Computed values

Ti4SnSiC2 in P-6m2, No. 187 by r2SCAN+SOC -> volume 13.9 Å³/atom
quartz-type GeO2 by rigid-ion Morse (force field) -> volume 16.6 Å³/atom; vs lab value: volume = 13.53 Å³/atom (diffraction)
PdNb2O6 in C2/m, No. 12 by PET-OMat-S (machine-learned potential) -> volume 13.1 Å³/atom
C4H4As8 in P21/c, at 6 GPa by rVV10 -> volume 15.0 Å³/atom
LaFeO3 in R-3c, No. 167 by PBEsol -> volume 11.2 Å³/atom; vs lab value: LaFeO3 (Pnma): volume = 12.11 Å³/atom (diffraction)
NbHf2Te3SSe2 in Cm by optPBE-vdW -> volume 27.6 Å³/atom
Au3Ag4Pd2In3 in P3m1 by r2SCAN -> volume 18.3 Å³/atom
Hf2Pt3Cu3 in Pmmm, No. 47, P = 4.5 GPa by PET-OMAD-S (machine-learned potential) -> volume 14.6 Å³/atom
CoPt5Cu4 in P4/mmm, No. 123 by r2SCAN -> volume 13.5 Å³/atom
TaP2 in P6/mmm by r2SCAN -> volume 14.6 Å³/atom
Zn2STe in R3m, No. 160 by PBEsol -> volume 23.5 Å³/atom
HfTiGe2O8 in Imm2, No. 44, biaxially strained by -0.75% in the (001) plane by PBEsol -> volume 10.4 Å³/atom
TiHf2NbO8 in Cm, No. 8, [001] axis strained uniaxially by +1.2% by SevenNet-l3i5 (machine-learned potential) -> volume 13.5 Å³/atom
Ge3SeTe2 in Pmmn by CHGNet 0.3.0 (machine-learned potential) -> volume 26.1 Å³/atom
NbCrMo6 in P4/mmm, No. 123 by PBEsol -> volume 15.1 Å³/atom
CuCd2GaS4 in I-42m, No. 121, [001] axis strained uniaxially by -0.5% by MACE-MPA-0 (machine-learned potential) -> volume 22.6 Å³/atom
FeTeCl7 in P1, No. 1, P = 8 GPa by PET-OMat-S+D3(BJ) (machine-learned potential) -> volume 21.3 Å³/atom; vs lab value: FeTeCl7 (P1) at ambient pressure: volume = 29.35 Å³/atom (diffraction)
Rb2MnI6 in Fm-3m, No. 225 by PBEsol -> volume 37.5 Å³/atom
GeSb2S4 in I-4m2, No. 119 by vdW-DF3-opt1 -> volume 22.8 Å³/atom
CaTiCl6 in R-3, No. 148 by HSE06 -> volume 26.0 Å³/atom
Cd5Hg2Te7 in R3m, No. 160 by Stillinger-Weber (force field) -> volume 33.9 Å³/atom
La2S2HF in P-6m2 by PBEsol -> volume 18.2 Å³/atom
Hf3B2N in P-3m1, -2.4% uniaxial strain along [0001] by PET-OMat-S (machine-learned potential) -> volume 13.1 Å³/atom
ZrPtS4 in I41md, No. 109 by GFN1-xTB (tight binding) -> volume 20.6 Å³/atom
Zn4S2SeTe in R3m, No. 160 by PET-OMat-S (machine-learned potential) -> volume 19.0 Å³/atom
C20H20S2 in P-1, No. 2 by rVV10 -> volume 9.3 Å³/atom; vs lab value: volume = 10.03 Å³/atom (300 K, diffraction)
CO2 in Pbcn, No. 60, P = 1 GPa by rVV10 -> volume 13.1 Å³/atom; vs lab value: CO2 (Pa-3) at ambient pressure: volume = 14.82 Å³/atom (150 K, diffraction)
PbMnWO6 in P312, spins parallel by AM05 -> volume 13.4 Å³/atom
Pt3Ag5 in Cmmm, No. 65 by r2SCAN-L -> volume 16.8 Å³/atom
Ca4Cu8PbGeAs6 in I-42m, No. 121 by PET-OMAD-S (machine-learned potential) -> volume 17.8 Å³/atom
ZrPd7 in Fm-3m, No. 225, P = 3 GPa by HSE06 -> volume 15.3 Å³/atom
VMo2TaSe8 in P3m1, No. 156, [11-20] axis strained uniaxially by -0.75% by rev-vdW-DF2 -> volume 20.7 Å³/atom